Computed values

When Sb2Se3 (Pnma) is measured, the formation enthalpy is -127.7 kJ/mol (298 K). Calculations on rhombohedral Sb2Se3 with r2SCAN+rVV10 yield a formation enthalpy of -0.27 eV/atom.
With r2SCAN+U, we obtain for Zn2VO4 (Imma) a bulk modulus B of 182 GPa.
With DFT-r2SCAN, we obtain for NiAlO3 (P-1, triclinic) a mass density of 5.03 g/cm3, an energy relative to competing phases of 76 meV/atom and a cohesive energy per atom of 5.47 eV/atom.
In experiments on RuAs2 (Pnnm), the band gap is 0.69 eV (powder, temperature-dependent resistivity) and the density is 8.364 g/cm³ (loellingite, 298 K). With DFT-HSE06, we obtain for marcasite-type RuAs2 (Pnnm) a calculated minimum direct band gap of 1.59 eV, a calculated band gap including spin-orbit coupling of 0.98 eV, a mass density of 8.41 g/cm3 and an energy relative to competing phases of -156 meV/atom.
As measured, Ag2SiS3 (monoclinic, P21/c) has a density of 4.3988 g/cm³ (calculated from X-ray cell). Calculations on Ag2SiS3 (Cmc21, orthorhombic) with DFT-HSE06 yield a calculated minimum direct band gap of 2.85 eV, a mass density of 4.34 g/cm3 and an energy relative to competing phases of 9 meV/atom.
With DFT-r2SCAN, we obtain for a (211)-oriented La3Au3Bi4 surface (I-43d, cubic) a surface energy of 0.83 J m-2.
As measured, ErCrO4 (I41/amd) has a volume of 12.89 Å³/atom (diffraction). Calculations on scheelite-type ErCrO4 with r2SCAN+U yield a V/N of 11.4 A^3/atom.
With BSE on r2SCAN, we obtain for PbFCl-type NdSeF a F K-edge linear dichroism of 0.81 Mb and an E_CBM − E_peak for the first F K-edge XANES peak (BSE) of -1.7 eV.